Relaxed structures from a DFT study of F on Se's site in Sb2Se3 (Pnma)

They can include metastable forms and reference structures, such as a clean host or a free molecule. Learned potentials proposed many of the starting structures, and made any amorphous part.

A periodic cell (FSb24Se35, charge -1), relaxed in r2SCAN+rVV10 with forces of up to 0.14 eV/Å left:
60
Lattice="0 0 -11.609 0 -11.9659 0 -12.0115 0 0" pbc="T T T"
Sb -4.275 -9.035 -11.305
Sb -4.269 -1.017 -11.266
Sb -4.244 -4.942 -11.222
Se -10.426 -9.036 -10.922
Se -10.429 -5.012 -10.927
Se -10.468 -1.035 -10.887
Se -6.627 -9.022 -10.158
Se -6.655 -5.047 -10.204
Se -6.607 -1.029 -10.098
Sb -11.61 -7.021 -9.639
Sb -11.578 -11.035 -9.457
Sb -11.641 -2.993 -9.501
Se -3.445 -10.992 -9.405
Se -3.459 -7.016 -9.423
Se -3.464 -3.037 -9.383
Sb -5.614 -10.973 -7.976
Se -9.458 -6.975 -8.018
Se -9.456 -2.983 -7.987
Se -9.357 -10.97 -7.94
Sb -5.557 -7 -7.819
Sb -5.65 -3.014 -7.84
Se -0.732 -0.978 -7.362
Se -0.648 -4.987 -7.267
Se -0.568 -8.97 -7.245
Se -4.479 -9.024 -6.434
Se -4.42 -4.997 -6.436
Se -4.696 -1.01 -6.401
Sb -10.205 -8.925 -6.198
Sb -10.273 -4.961 -6.209
Sb -10.102 -0.95 -6.115
Sb -1.674 -10.997 -5.403
Sb -1.7 -2.931 -5.412
Sb -1.739 -6.959 -5.295
Se -7.578 -3.341 -5.272
F -7.471 -10.156 -5.112
Se -7.48 -6.943 -5.135
Sb -7.271 -0.872 -4.512
Se -11.321 -10.98 -4.271
Se -11.36 -6.978 -4.258
Se -11.358 -2.981 -4.282
Sb -6.391 -8.962 -3.885
Sb -6.21 -5.03 -3.815
Se -2.506 -0.981 -3.566
Se -2.476 -8.984 -3.528
Se -2.462 -4.967 -3.534
Se -8.552 -9.055 -2.305
Se -8.448 -5.028 -2.259
Se -8.769 -1.052 -2.254
Sb -0.326 -8.955 -1.956
Sb -0.306 -4.935 -1.958
Sb -0.355 -0.969 -1.97
Se -5.357 -11.065 -1.535
Se -5.364 -7.071 -1.542
Se -5.356 -2.949 -1.523
Se -1.5 -10.938 -0.578
Se -1.481 -6.94 -0.595
Se -1.514 -2.97 -0.59
Sb -7.76 -11.033 -0.532
Sb -7.744 -3.037 -0.498
Sb -7.739 -7.022 -0.438

A periodic cell (FSb24Se35, charge +1), relaxed in r2SCAN+rVV10:
60
Lattice="0 0 -11.609 0 -11.9659 0 -12.0115 0 0" pbc="T T T"
Sb -4.288 -1.034 -11.287
Sb -4.256 -8.996 -11.184
Sb -4.213 -4.957 -11.097
Se -10.451 -8.979 -10.995
Se -10.467 -5.022 -10.98
Se -10.442 -1.032 -10.985
Se -6.687 -5.068 -10.272
Se -6.652 -8.967 -10.162
Se -6.645 -1.028 -10.17
Sb -11.564 -10.991 -9.602
Sb -11.664 -7.005 -9.629
Sb -11.649 -3.001 -9.622
Se -3.483 -10.981 -9.418
Se -3.503 -3.023 -9.385
Se -3.479 -6.989 -9.344
Se -9.417 -10.958 -8.013
Sb -5.656 -10.962 -7.951
Se -9.512 -6.985 -8.032
Se -9.5 -2.991 -8.038
Sb -5.663 -7 -7.771
Sb -5.698 -2.982 -7.744
Se -0.626 -8.969 -7.28
Se -0.65 -4.971 -7.289
Se -0.617 -0.97 -7.297
Se -4.56 -9.018 -6.454
Se -4.516 -0.975 -6.496
Se -4.476 -4.961 -6.443
Sb -10.267 -8.959 -6.225
Sb -10.284 -4.99 -6.232
Sb -10.258 -1.008 -6.235
Sb -1.761 -6.934 -5.368
Sb -1.744 -2.96 -5.361
Sb -1.761 -10.927 -5.345
Se -7.513 -6.99 -5.169
Se -7.537 -2.98 -5.233
F -7.218 -11.473 -4.867
Se -11.404 -10.957 -4.285
Se -11.391 -6.97 -4.326
Se -11.375 -2.973 -4.312
Sb -6.364 -4.964 -3.898
Sb -6.358 -1.004 -3.844
Se -2.544 -8.943 -3.555
Sb -6.356 -8.839 -3.604
Se -2.514 -4.955 -3.559
Se -2.529 -0.977 -3.548
Se -8.628 -9.074 -2.335
Se -8.563 -4.981 -2.314
Se -8.539 -0.997 -2.325
Sb -0.377 -8.929 -1.975
Sb -0.352 -4.947 -1.974
Sb -0.356 -0.946 -2.001
Se -5.445 -7.088 -1.73
Se -5.371 -10.978 -1.51
Se -5.361 -3.005 -1.545
Se -1.527 -10.919 -0.609
Se -1.551 -6.922 -0.618
Se -1.523 -2.949 -0.621
Sb -7.774 -11.034 -0.465
Sb -7.821 -6.988 -0.522
Sb -7.761 -3.034 -0.499

A periodic cell (FSb48Se71, charge +1), relaxed in r2SCAN+rVV10 with forces of up to 0.12 eV/Å left:
120
Lattice="0 11.9659 11.609 0 11.9659 -11.609 -12.0115 0 11.609" pbc="T T T"
Se -0.6 10.957 -7.319
Se -0.593 14.943 -7.306
Sb -1.739 8.959 -5.398
Sb -1.733 12.953 -5.38
Sb -6.367 10.99 -3.885
Se -2.54 6.968 -3.595
Se -2.548 10.954 -3.593
Se -2.546 14.954 -3.596
Se -8.543 10.994 -2.322
Sb -0.387 2.978 -2.016
Sb -0.372 6.956 -2.024
Sb -0.371 10.951 -2.035
Sb -0.378 14.95 -2.025
Sb -0.366 18.948 -2.034
Se -5.375 8.981 -1.551
Se -5.37 12.964 -1.53
Se -5.365 16.933 -1.532
Se -1.543 4.968 -0.653
Se -1.546 8.945 -0.66
Se -1.544 12.949 -0.665
Se -1.545 16.96 -0.665
Se -1.531 20.944 -0.662
Sb -7.78 8.984 -0.537
Sb -7.766 12.958 -0.483
Sb -4.306 10.982 0.307
Sb -4.263 14.995 0.382
Sb -4.261 18.944 0.4
Sb -4.208 7.03 0.491
Se -10.449 10.962 0.594
Se -6.682 6.902 1.319
Se -6.655 10.947 1.428
Se -6.64 14.959 1.455
Sb -11.57 12.959 1.983
Se -3.473 4.981 2.24
Se -3.539 8.94 2.215
Se -3.49 12.94 2.182
Se -3.51 16.968 2.213
Se -3.477 20.95 2.193
Se -9.472 8.96 3.533
Se -9.467 16.941 3.542
Se -9.407 12.959 3.58
Sb -5.657 12.966 3.633
Sb -5.668 4.967 3.78
Sb -5.676 16.938 3.816
Sb -5.653 20.95 3.759
Sb -5.73 8.958 3.86
Se -0.669 10.966 4.245
Se -0.638 6.973 4.271
Se -0.665 14.95 4.254
Se -0.652 18.937 4.268
Se -4.47 2.988 5.117
Se -4.481 6.967 5.143
Se -4.538 10.948 5.11
Se -4.551 14.914 5.121
Se -4.472 18.961 5.127
Se -4.459 22.953 5.097
Sb -10.284 6.953 5.326
Sb -10.273 18.957 5.332
Sb -10.243 10.942 5.357
Sb -10.234 14.974 5.362
Sb -1.729 4.979 6.207
Sb -1.753 8.969 6.208
Sb -1.765 12.962 6.187
Sb -1.764 16.946 6.195
Se -7.562 21.001 6.342
Se -7.556 1.009 6.36
Se -7.552 4.969 6.38
Se -7.538 8.933 6.387
Se -7.499 17.004 6.424
F -7.211 12.448 6.702
Se -11.394 4.965 7.247
Se -11.374 8.956 7.271
Se -11.376 12.947 7.303
Se -11.367 16.953 7.275
Sb -6.372 2.987 7.728
Sb -6.347 6.947 7.739
Sb -6.357 19.029 7.696
Sb -6.365 10.954 7.751
Se -2.538 6.974 8.01
Se -2.547 10.968 8.011
Se -2.549 14.947 8.009
Sb -6.345 15.124 8.003
Se -8.621 14.883 9.247
Se -8.538 2.975 9.302
Se -8.534 6.966 9.302
Se -8.545 10.972 9.267
Se -8.55 18.982 9.272
Sb -0.379 10.969 9.573
Se -5.452 16.873 9.848
Se -5.365 8.978 10.05
Se -5.383 12.964 10.058
Se -1.531 12.957 10.977
Sb -7.767 4.983 11.098
Sb -7.742 8.944 11.123
Sb -7.776 12.927 11.102
Sb -7.797 16.989 11.089
Sb -4.274 10.946 11.981
Sb -4.26 14.906 12.056
Se -10.447 2.986 12.203
Se -10.466 6.963 12.198
Se -10.478 10.957 12.182
Se -10.475 14.96 12.181
Se -10.469 18.933 12.189
Se -6.668 6.998 13.014
Se -6.659 10.967 13.034
Se -6.676 14.976 13.024
Sb -11.654 8.966 13.548
Sb -11.647 12.957 13.544
Sb -11.66 16.948 13.547
Sb -11.63 4.976 13.567
Sb -11.631 20.943 13.567
Se -3.496 12.976 13.814
Se -9.491 8.969 15.121
Se -9.484 12.957 15.112
Se -9.493 16.939 15.121
Sb -5.689 12.968 15.393
Sb -10.3 10.972 16.915
Sb -10.296 14.946 16.921
Se -11.383 8.982 18.868
Se -11.402 12.959 18.853

A periodic cell (FSb48Se71, charge -1), relaxed in r2SCAN+rVV10:
120
Lattice="0 11.9659 11.609 0 11.9659 -11.609 -12.0115 0 11.609" pbc="T T T"
Se -0.649 10.962 -7.324
Se -0.604 14.94 -7.3
Sb -1.73 8.965 -5.394
Sb -1.73 12.95 -5.375
Sb -6.351 10.903 -3.827
Se -2.528 6.964 -3.583
Se -2.509 10.954 -3.571
Se -2.505 14.953 -3.562
Se -8.537 10.909 -2.282
Sb -0.357 2.982 -2.022
Sb -0.355 6.968 -2.024
Sb -0.333 10.954 -2.005
Sb -0.327 14.944 -2.003
Sb -0.338 18.939 -2.002
Se -5.374 12.931 -1.561
Se -5.348 8.923 -1.498
Se -5.359 16.945 -1.526
Se -1.514 12.955 -0.65
Se -1.531 20.936 -0.662
Se -1.526 4.969 -0.646
Se -1.521 8.959 -0.644
Se -1.516 16.944 -0.646
Sb -7.739 8.925 -0.486
Sb -7.74 12.946 -0.496
Sb -4.297 18.988 0.336
Sb -4.256 10.895 0.417
Sb -4.276 15.022 0.359
Sb -4.24 6.951 0.48
Se -10.469 10.956 0.606
Se -6.657 14.954 1.42
Se -6.629 6.984 1.541
Se -6.649 10.966 1.451
Sb -11.614 12.958 1.973
Se -3.476 12.972 2.181
Se -3.529 16.963 2.193
Se -3.474 20.889 2.236
Se -3.423 5.009 2.299
Se -3.499 9.014 2.286
Se -9.482 8.97 3.519
Se -9.471 16.936 3.541
Se -9.455 12.946 3.551
Sb -5.643 12.976 3.618
Sb -5.628 4.979 3.8
Sb -5.681 16.928 3.815
Sb -5.655 20.928 3.787
Sb -5.717 8.994 3.883
Se -0.618 6.967 4.292
Se -0.621 10.955 4.276
Se -0.621 14.954 4.276
Se -0.624 18.937 4.283
Se -4.524 14.918 5.131
Se -4.45 2.978 5.18
Se -4.457 7.015 5.179
Se -4.548 11.073 5.168
Se -4.473 18.903 5.15
Se -4.471 22.877 5.179
Sb -10.224 7.014 5.348
Sb -10.263 10.969 5.328
Sb -10.239 18.944 5.349
Sb -10.236 14.975 5.362
F -7.762 11.967 5.988
Sb -1.722 4.966 6.228
Sb -1.735 8.954 6.213
Sb -1.74 12.952 6.219
Sb -1.729 16.955 6.207
Se -7.543 8.895 6.349
Se -7.53 0.945 6.426
Se -7.538 4.955 6.394
Se -7.518 16.794 6.419
Se -7.533 20.853 6.419
Se -11.365 4.971 7.278
Se -11.371 8.949 7.293
Se -11.362 12.945 7.301
Se -11.345 16.942 7.278
Sb -6.499 11.546 7.488
Sb -6.34 7.02 7.642
Sb -6.363 18.8 7.7
Sb -6.358 2.959 7.757
Sb -6.205 14.705 7.823
Se -2.505 6.967 8.033
Se -2.539 10.966 8.017
Se -2.527 14.94 8.021
Se -8.538 11.133 9.241
Se -8.543 2.986 9.305
Se -8.514 7.013 9.292
Se -8.424 14.927 9.32
Se -8.502 18.869 9.348
Sb -0.365 10.97 9.582
Se -5.307 9.041 10.057
Se -5.306 12.989 10.2
Se -5.286 16.962 10.209
Sb -7.699 9.007 11.04
Se -1.523 12.956 10.965
Sb -7.765 5.018 11.086
Sb -7.759 12.973 11.119
Sb -7.687 16.931 11.181
Sb -4.234 10.945 12.08
Sb -4.223 14.957 12.081
Se -10.451 2.985 12.22
Se -10.459 6.967 12.216
Se -10.455 10.956 12.212
Se -10.45 14.956 12.216
Se -10.474 18.947 12.216
Se -6.687 7.025 12.991
Se -6.612 10.957 13.121
Se -6.588 14.957 13.179
Sb -11.64 4.982 13.569
Sb -11.644 8.969 13.575
Sb -11.624 12.96 13.565
Sb -11.637 16.952 13.593
Sb -11.663 20.935 13.58
Se -3.422 12.939 13.893
Se -9.466 8.961 15.14
Se -9.46 12.954 15.143
Se -9.458 16.952 15.139
Sb -5.612 12.944 15.399
Sb -10.255 10.967 16.945
Sb -10.253 14.967 16.946
Se -11.365 8.968 18.881
Se -11.364 12.955 18.876

A periodic cell (FSb48Se71, atomic moments summing to 0.5 μB), relaxed in r2SCAN+rVV10:
120
Lattice="0 11.9659 11.609 0 11.9659 -11.609 -12.0115 0 11.609" pbc="T T T"
Se -0.614 10.96 -7.291
Se -0.596 14.944 -7.283
Sb -1.744 8.969 -5.367
Sb -1.724 12.954 -5.358
Sb -6.367 10.972 -3.836
Se -2.542 6.966 -3.562
Se -2.53 10.965 -3.559
Se -2.524 14.951 -3.559
Se -8.538 10.959 -2.264
Sb -0.382 2.972 -2.008
Sb -0.366 6.963 -2.009
Sb -0.358 10.953 -1.99
Sb -0.357 14.95 -1.988
Sb -0.357 18.942 -1.99
Se -5.354 8.981 -1.478
Se -5.366 12.949 -1.502
Se -5.376 16.918 -1.503
Se -1.536 4.968 -0.633
Se -1.54 8.956 -0.634
Se -1.544 12.959 -0.632
Se -1.539 16.953 -0.629
Se -1.534 20.935 -0.634
Sb -7.753 8.96 -0.462
Sb -7.755 12.959 -0.471
Sb -4.248 6.909 0.426
Sb -4.26 10.929 0.417
Sb -4.274 14.984 0.406
Sb -4.276 18.984 0.394
Se -10.451 10.96 0.624
Se -6.633 6.971 1.491
Se -6.628 10.97 1.508
Se -6.644 14.96 1.483
Sb -11.585 12.958 2.005
Se -3.457 4.971 2.243
Se -3.467 8.966 2.243
Se -3.474 12.972 2.248
Se -3.512 16.996 2.212
Se -3.492 20.941 2.206
Se -9.48 8.957 3.556
Se -9.423 12.949 3.6
Se -9.482 16.948 3.562
Sb -5.658 12.96 3.671
Sb -5.623 4.97 3.792
Sb -5.639 8.953 3.767
Sb -5.669 16.97 3.801
Sb -5.64 20.959 3.782
Se -0.65 6.967 4.296
Se -0.666 10.957 4.287
Se -0.665 14.953 4.289
Se -0.66 18.942 4.3
Se -4.543 14.979 5.146
Se -4.457 2.961 5.158
Se -4.466 6.966 5.174
Se -4.552 10.995 5.169
Se -4.48 18.962 5.162
Se -4.463 22.93 5.152
Sb -10.293 6.963 5.355
Sb -10.246 10.959 5.374
Sb -10.24 14.976 5.39
Sb -10.284 18.963 5.357
Sb -1.739 4.978 6.239
Sb -1.761 8.957 6.225
Sb -1.775 12.951 6.224
Sb -1.77 16.94 6.232
F -7.561 12.073 6.323
Se -7.554 0.977 6.405
Se -7.544 4.948 6.413
Se -7.563 8.847 6.415
Se -7.554 17.024 6.422
Se -7.559 20.956 6.415
Se -11.4 4.967 7.29
Se -11.386 8.956 7.315
Se -11.361 12.956 7.327
Se -11.368 16.95 7.298
Sb -6.506 10.947 7.597
Sb -6.436 15.01 7.693
Sb -6.371 2.96 7.769
Sb -6.334 6.919 7.779
Sb -6.354 18.993 7.758
Se -2.526 6.968 8.046
Se -2.542 10.961 8.036
Se -2.553 14.943 8.044
Se -8.547 2.966 9.333
Se -8.532 6.953 9.329
Se -8.604 11.031 9.274
Se -8.551 14.982 9.321
Se -8.52 18.961 9.356
Sb -0.376 10.962 9.6
Se -5.383 9.009 10.017
Se -5.36 12.991 10.114
Se -5.358 16.952 10.106
Se -1.527 12.948 10.995
Sb -7.775 4.993 11.133
Sb -7.744 8.987 11.111
Sb -7.775 12.968 11.096
Sb -7.737 16.949 11.171
Sb -4.29 11 11.981
Sb -4.281 14.923 11.996
Se -10.45 2.983 12.233
Se -10.47 6.968 12.228
Se -10.487 10.961 12.225
Se -10.482 14.954 12.229
Se -10.477 18.942 12.229
Se -6.684 7.027 13.007
Se -6.665 10.967 13.05
Se -6.651 14.954 13.084
Sb -11.642 4.975 13.585
Sb -11.663 8.968 13.579
Sb -11.668 12.961 13.576
Sb -11.668 16.95 13.58
Sb -11.642 20.945 13.597
Se -3.484 12.943 13.821
Se -9.495 8.973 15.149
Se -9.499 12.958 15.145
Se -9.501 16.944 15.154
Sb -5.642 12.958 15.393
Sb -10.294 10.973 16.95
Sb -10.295 14.951 16.95
Se -11.391 8.974 18.894
Se -11.404 12.953 18.886

A periodic cell (FSb48Se71, charge +1), relaxed in r2SCAN+rVV10:
120
Lattice="0 11.9659 11.609 0 11.9659 -11.609 -12.0115 0 11.609" pbc="T T T"
Se -0.597 10.956 -7.314
Se -0.592 14.937 -7.299
Sb -1.74 8.963 -5.396
Sb -1.736 12.949 -5.38
Sb -6.37 10.976 -3.882
Se -2.534 6.967 -3.598
Se -2.54 10.953 -3.586
Se -2.542 14.947 -3.592
Se -8.547 10.981 -2.318
Sb -0.385 2.971 -2.014
Sb -0.372 6.951 -2.02
Sb -0.368 10.948 -2.025
Sb -0.379 14.941 -2.017
Sb -0.365 18.938 -2.024
Se -5.376 8.973 -1.546
Se -5.371 12.951 -1.53
Se -5.367 16.924 -1.538
Se -1.544 8.945 -0.657
Se -1.547 12.947 -0.659
Se -1.547 16.953 -0.66
Se -1.532 20.937 -0.659
Se -1.541 4.965 -0.646
Sb -7.779 8.976 -0.529
Sb -7.769 12.946 -0.489
Sb -4.303 10.975 0.309
Sb -4.266 14.987 0.379
Sb -4.266 18.935 0.396
Sb -4.201 7.04 0.497
Se -10.442 10.959 0.599
Se -6.676 6.889 1.32
Se -6.651 10.94 1.429
Se -6.641 14.941 1.457
Sb -11.567 12.958 1.984
Se -3.472 4.983 2.231
Se -3.517 8.947 2.214
Se -3.499 12.931 2.18
Se -3.502 16.949 2.211
Se -3.48 20.931 2.191
Se -9.472 8.954 3.537
Se -9.466 16.935 3.549
Se -9.409 12.948 3.586
Sb -5.653 12.961 3.64
Sb -5.65 4.965 3.784
Sb -5.716 8.954 3.841
Sb -5.666 16.933 3.807
Sb -5.646 20.95 3.761
Se -0.661 10.96 4.25
Se -0.638 6.965 4.278
Se -0.66 14.943 4.255
Se -0.648 18.936 4.271
Se -4.467 2.98 5.125
Se -4.535 10.942 5.104
Se -4.539 14.907 5.114
Se -4.471 18.958 5.127
Se -4.46 22.951 5.106
Se -4.483 6.971 5.151
Sb -10.283 6.949 5.331
Sb -10.27 18.954 5.334
Sb -10.24 10.938 5.362
Sb -10.235 14.968 5.366
Sb -1.734 4.974 6.21
Sb -1.758 8.962 6.208
Sb -1.768 12.956 6.189
Sb -1.759 16.941 6.196
Se -7.563 20.994 6.337
Se -7.552 0.99 6.358
Se -7.549 4.951 6.381
Se -7.539 8.905 6.38
Se -7.496 16.99 6.427
F -7.262 12.373 6.635
Se -11.391 4.963 7.252
Se -11.377 8.954 7.276
Se -11.378 12.939 7.303
Se -11.371 16.946 7.275
Sb -6.372 2.967 7.73
Sb -6.342 6.923 7.738
Sb -6.384 10.93 7.715
Sb -6.369 19.03 7.696
Se -2.536 6.969 8.014
Se -2.544 10.962 8.012
Se -2.55 14.944 8.014
Sb -6.352 15.122 8.011
Se -8.533 2.968 9.306
Se -8.524 6.95 9.3
Se -8.551 10.96 9.261
Se -8.63 14.871 9.254
Se -8.557 18.98 9.277
Sb -0.378 10.96 9.579
Se -5.457 16.869 9.866
Se -5.362 8.962 10.049
Se -5.377 12.951 10.078
Se -1.529 12.951 10.98
Sb -7.762 4.972 11.11
Sb -7.744 8.936 11.113
Sb -7.773 12.908 11.109
Sb -7.816 16.973 11.09
Sb -4.27 10.939 11.983
Sb -4.251 14.885 12.055
Se -10.438 2.98 12.206
Se -10.457 6.956 12.2
Se -10.472 10.947 12.188
Se -10.472 14.951 12.188
Se -10.467 18.931 12.193
Se -6.669 6.992 13.02
Se -6.657 10.955 13.032
Se -6.667 14.966 13.019
Sb -11.65 8.96 13.547
Sb -11.645 12.95 13.543
Sb -11.654 16.945 13.548
Sb -11.625 4.974 13.568
Sb -11.628 20.943 13.568
Se -3.489 12.954 13.813
Se -9.492 8.963 15.123
Se -9.489 12.95 15.118
Se -9.491 16.936 15.125
Sb -5.678 12.966 15.394
Sb -10.294 10.964 16.92
Sb -10.293 14.945 16.926
Se -11.388 8.976 18.867
Se -11.405 12.951 18.851

A periodic cell (FSb48Se71, charge +1), relaxed in r2SCAN+rVV10:
120
Lattice="0 11.9659 11.609 0 11.9659 -11.609 -12.0115 0 11.609" pbc="T T T"
Se -0.603 10.953 -7.322
Se -0.595 14.935 -7.303
Sb -1.744 8.96 -5.402
Sb -1.738 12.947 -5.385
Sb -6.373 10.972 -3.885
Se -2.538 6.963 -3.602
Se -2.542 10.951 -3.593
Se -2.542 14.945 -3.597
Se -8.551 10.974 -2.323
Sb -0.39 2.97 -2.018
Sb -0.375 6.949 -2.025
Sb -0.372 10.946 -2.027
Sb -0.381 14.939 -2.023
Sb -0.37 18.937 -2.027
Se -5.377 8.966 -1.549
Se -5.373 12.948 -1.536
Se -5.371 16.921 -1.546
Se -1.546 4.963 -0.651
Se -1.549 8.941 -0.663
Se -1.55 12.946 -0.661
Se -1.55 16.948 -0.666
Se -1.536 20.937 -0.662
Sb -7.78 8.972 -0.533
Sb -7.772 12.943 -0.498
Sb -4.305 10.971 0.306
Sb -4.267 14.985 0.374
Sb -4.27 18.935 0.381
Sb -4.205 7.031 0.49
Se -10.446 10.956 0.593
Se -6.676 6.887 1.321
Se -6.653 10.936 1.425
Se -6.644 14.94 1.448
Sb -11.569 12.954 1.979
Se -3.473 4.976 2.222
Se -3.518 8.943 2.206
Se -3.5 12.929 2.175
Se -3.508 16.949 2.203
Se -3.486 20.927 2.182
Se -9.476 8.952 3.532
Se -9.469 16.931 3.544
Se -9.412 12.944 3.582
Sb -5.658 12.957 3.633
Sb -5.649 4.961 3.777
Sb -5.711 8.951 3.829
Sb -5.669 16.932 3.797
Sb -5.648 20.946 3.755
Se -0.663 10.96 4.248
Se -0.641 6.962 4.272
Se -0.661 14.942 4.252
Se -0.654 18.931 4.265
Se -4.467 2.975 5.119
Se -4.482 6.967 5.143
Se -4.537 10.94 5.099
Se -4.549 14.904 5.109
Se -4.474 18.954 5.123
Se -4.464 22.947 5.101
Sb -10.29 6.949 5.327
Sb -10.274 18.951 5.33
Sb -10.245 10.936 5.356
Sb -10.238 14.964 5.362
Sb -1.738 4.974 6.205
Sb -1.761 8.96 6.205
Sb -1.771 12.956 6.186
Sb -1.765 16.938 6.193
Se -7.57 20.99 6.334
Se -7.554 0.985 6.352
Se -7.55 4.949 6.373
Se -7.538 8.9 6.373
Se -7.5 16.988 6.426
F -7.309 12.332 6.587
Se -11.397 4.961 7.247
Se -11.382 8.952 7.274
Se -11.381 12.938 7.298
Se -11.375 16.943 7.271
Sb -6.375 2.964 7.723
Sb -6.344 6.919 7.735
Sb -6.404 10.931 7.693
Sb -6.375 19.031 7.692
Se -2.539 6.968 8.009
Se -2.546 10.96 8.007
Se -2.556 14.941 8.011
Sb -6.354 15.13 8.008
Se -8.537 2.965 9.297
Se -8.531 6.949 9.293
Se -8.558 10.962 9.261
Se -8.629 14.876 9.253
Se -8.56 18.973 9.277
Sb -0.381 10.959 9.576
Se -5.458 16.87 9.865
Se -5.37 8.965 10.04
Se -5.381 12.95 10.078
Se -1.536 12.948 10.973
Sb -7.767 4.972 11.101
Sb -7.752 8.935 11.102
Sb -7.776 12.907 11.11
Sb -7.818 16.968 11.093
Sb -4.275 10.939 11.976
Sb -4.258 14.88 12.04
Se -10.441 2.977 12.199
Se -10.461 6.954 12.198
Se -10.476 10.945 12.184
Se -10.477 14.949 12.18
Se -10.47 18.927 12.189
Se -6.671 6.99 13.008
Se -6.662 10.952 13.026
Se -6.669 14.963 13.016
Sb -11.652 8.959 13.545
Sb -11.647 12.949 13.541
Sb -11.659 16.941 13.543
Sb -11.629 4.968 13.562
Sb -11.632 20.94 13.563
Se -3.495 12.952 13.803
Se -9.495 8.96 15.121
Se -9.491 12.95 15.115
Se -9.499 16.934 15.124
Sb -5.681 12.962 15.388
Sb -10.295 10.964 16.918
Sb -10.296 14.942 16.925
Se -11.407 12.948 18.85
Se -11.39 8.972 18.864

A periodic cell (FSb24Se35, charge +1), relaxed in r2SCAN+rVV10 with forces of up to 0.22 eV/Å left:
60
Lattice="0 0 -11.609 0 -11.9659 0 -12.0115 0 0" pbc="T T T"
Sb -4.268 -8.921 -11.212
Sb -4.269 -1.031 -11.228
Sb -4.234 -4.963 -11.072
Se -10.45 -8.998 -10.988
Se -10.47 -5.027 -10.975
Se -10.437 -1.05 -10.988
Se -6.718 -5.013 -10.285
Se -6.656 -8.946 -10.171
Se -6.647 -1.022 -10.162
Sb -11.565 -11.005 -9.609
Sb -11.664 -7.016 -9.623
Sb -11.652 -3.018 -9.625
Se -3.485 -10.963 -9.423
Se -3.524 -6.956 -9.345
Se -3.512 -3.012 -9.35
Se -9.426 -10.98 -8.004
Sb -5.663 -10.95 -7.974
Se -9.518 -7.003 -8.026
Se -9.509 -2.997 -8.025
Sb -5.726 -6.971 -7.703
Sb -5.726 -2.947 -7.71
Se -0.638 -8.981 -7.282
Se -0.646 -4.985 -7.279
Se -0.63 -0.988 -7.279
Se -4.553 -8.993 -6.475
Se -4.546 -0.935 -6.48
Se -4.488 -4.95 -6.432
Sb -10.281 -8.977 -6.22
Sb -10.277 -5.006 -6.222
Sb -10.271 -1.029 -6.219
Sb -1.763 -6.951 -5.361
Sb -1.756 -2.983 -5.362
Sb -1.772 -10.952 -5.349
Se -7.51 -7.046 -5.181
Se -7.507 -2.958 -5.191
F -6.957 -11.064 -4.552
Se -11.424 -10.969 -4.274
Se -11.393 -6.986 -4.32
Se -11.384 -2.994 -4.318
Sb -6.372 -4.992 -3.906
Sb -6.297 -8.975 -3.653
Sb -6.28 -0.985 -3.686
Se -2.52 -4.973 -3.552
Se -2.544 -8.957 -3.549
Se -2.533 -0.993 -3.547
Se -8.578 -9.067 -2.358
Se -8.576 -4.987 -2.331
Se -8.543 -0.943 -2.344
Sb -0.376 -8.946 -1.979
Sb -0.357 -4.956 -1.97
Sb -0.363 -0.964 -1.985
Se -5.419 -7.054 -1.668
Se -5.391 -2.951 -1.62
Se -5.374 -10.975 -1.503
Se -1.526 -10.936 -0.603
Se -1.547 -6.934 -0.613
Se -1.531 -2.961 -0.61
Sb -7.787 -10.988 -0.458
Sb -7.8 -6.978 -0.543
Sb -7.772 -3.026 -0.526

A periodic cell (FSb24Se35, charge -1), relaxed in r2SCAN+rVV10:
60
Lattice="0 0 -11.609 0 -11.9659 0 -12.0115 0 0" pbc="T T T"
Sb -4.284 -5.003 -11.167
Sb -4.229 -8.876 -11.116
Sb -4.242 -1.059 -11.15
Se -10.471 -9.02 -10.962
Se -10.49 -5.056 -10.954
Se -10.463 -1.074 -10.965
Se -6.619 -8.956 -10.077
Se -6.684 -5.049 -10.107
Se -6.602 -1.011 -10.041
Sb -11.609 -11.028 -9.61
Sb -11.7 -7.034 -9.596
Sb -11.666 -3.06 -9.588
Se -3.431 -10.963 -9.326
Se -3.488 -6.986 -9.268
Se -3.474 -3.006 -9.296
Se -9.511 -7.031 -8.052
Se -9.459 -11.009 -8.025
Se -9.49 -3.031 -8.04
Sb -5.619 -10.941 -7.94
Sb -5.719 -6.965 -7.68
Sb -5.656 -2.939 -7.742
Se -0.664 -9.006 -7.298
Se -0.618 -5.014 -7.278
Se -0.606 -1.025 -7.26
Se -4.572 -8.997 -6.368
Se -4.476 -4.956 -6.385
Se -4.535 -0.917 -6.386
Sb -10.278 -9.045 -6.254
Sb -10.199 -5.105 -6.211
Sb -10.23 -1.103 -6.216
F -7.821 -9.963 -5.542
Sb -1.74 -6.976 -5.366
Sb -1.732 -2.999 -5.362
Sb -1.739 -10.966 -5.331
Se -7.573 -6.856 -5.218
Se -7.564 -2.844 -5.155
Se -11.372 -10.987 -4.268
Se -11.369 -6.992 -4.305
Se -11.359 -3.016 -4.305
Sb -6.534 -9.643 -4.025
Sb -6.409 -4.93 -3.981
Sb -6.257 -0.791 -3.759
Se -2.518 -8.98 -3.542
Se -2.498 -4.997 -3.549
Se -2.502 -1.014 -3.537
Se -8.561 -9.129 -2.312
Se -8.525 -4.975 -2.232
Se -8.47 -0.973 -2.247
Sb -0.336 -8.98 -1.984
Sb -0.343 -4.981 -1.967
Sb -0.329 -0.989 -1.98
Se -5.294 -6.991 -1.474
Se -5.338 -10.98 -1.399
Se -5.304 -3.021 -1.381
Se -1.52 -10.957 -0.621
Se -1.539 -6.969 -0.621
Se -1.533 -2.979 -0.619
Sb -7.697 -7.002 -0.518
Sb -7.765 -10.998 -0.433
Sb -7.722 -3.027 -0.437
